First-principles data

## InRh7 (Fm-3m)
r²SCAN results
lowest formation energy of an AB + BA antisite defect pair: 0.40 eV

## Y3BBr3 (I4132)
r²SCAN results
V/N: 25.3 A^3/atom

## InCuSiS4 (I-4)
HSE results
E_f: -0.69 eV per atom

## Hf5Pb3B (P63/mcm), (10-10) surface
r²SCAN results
remark: on (10−10), with the saddle 0.51 eV below the gas
dissociative adsorption barrier of gas-phase H2O (r2SCAN): 0.00 eV

## Th5As4Te (C2/m)
r²SCAN results
V/N: 28.0 A^3/atom

## Co3Sc (Pm-3m)
r²SCAN results
density ρ: 7.17 g cm⁻³
energy relative to competing phases: 190 meV/atom
cohesive energy (E_coh): 4.57 eV per atom
D(EF): 0.63 per eV per atom

## InSm3N (Pm-3m)
r²SCAN results
remark: 4f levels left out
calculated band gap: 0.00 eV

## Al2GeS (I-42d), (110) surface plane, slab: large
the study of adsorption in HSE06 (starting from r2SCAN+rVV10's structures) results
HSE06 adsorption energy of OH: -1.13 eV
HSE06 adsorption energy of H2O: -1.26 eV
adsorption energy of OH relative to that of H2O at the HSE06 level: 0.13 eV

## MgLi2SiSe4 (Pmn21)
r²SCAN results
calculated band gap: 2.99 eV

## Sr3MgGeN4 (Pnna)
HSE results
calculated band gap: 2.58 eV

## Sc2InN (P63/mmc)
r²SCAN results
E_f: -1.33 eV per atom

## Al6Mn6Lu (Imm2)
r²SCAN results
E_f: -0.30 eV per atom

## AgY4S2 (Cmcm), neutral vacancy on the Y sublattice, Y-rich
r²SCAN results
energy of formation: 2.37 eV

## HgAg4Ge2S7 (Cc), (110) surface plane
r2SCAN+rVV10 results
surface formation energy: 0.43 J m-2

## AgSbSe (Pnma)
HSE results
valence band complexity factor Nv*K* from HSE06: 0.8
HSE06 hole effective mass along the lightest direction: 0.26 m0
HSE06 hole effective mass along the heaviest direction: 0.67 m0
minimum same-k energy spacing between the topmost valence band and the next near the valence band maximum in HSE06: 0.11 eV
assured hole Fermi surface complexity factor (HSE06): 0.8
assured hole DOS mass mdh calculated with the HSE06 hybrid functional: 0.29 m0

## Mo2Sc18PoO36 (P-3)
r2SCANh results
net magnetic moment μ: 0.00 μ_B/atom

## LiMg3P3O11 (Pnma)
a hybrid's calculation of manganese's light (HSE06 ΔSCF on r2SCAN+U's structure, scaled to measurement) results
Mn²⁺ photoluminescence (PL) energy: 1.97 eV

## cubic barium stannate (Pm-3m)
r2SCAN+rVV10 results
V/N: 14.0 A^3/atom
measured: volume 13.87 Å³/atom (diffraction)

## GaZn2AgSe4 (I-42m), (102) surface plane
r²SCAN results
valence band maximum below the vacuum level: 5.82 eV

## AlGa2Dy2 (C2/m)
r²SCAN results
shear elastic modulus: 54 GPa
E: 131 GPa

## Hf2PSe2 (R-3m), (0001) surface plane
r²SCAN results
surface formation energy: 0.04 J m-2

## SrRhBi2 (Cmcm)
r2SCAN+rVV10 results
V/N: 28.3 A^3/atom

## tetragonal zinc orthotitanate
r²SCAN results
r2SCAN-calculated ε_inf: 4.81

## double perovskite Sr2AlTaO6 (Fm-3m)
r²SCAN results
shear elastic modulus: 119 GPa
E: 296 GPa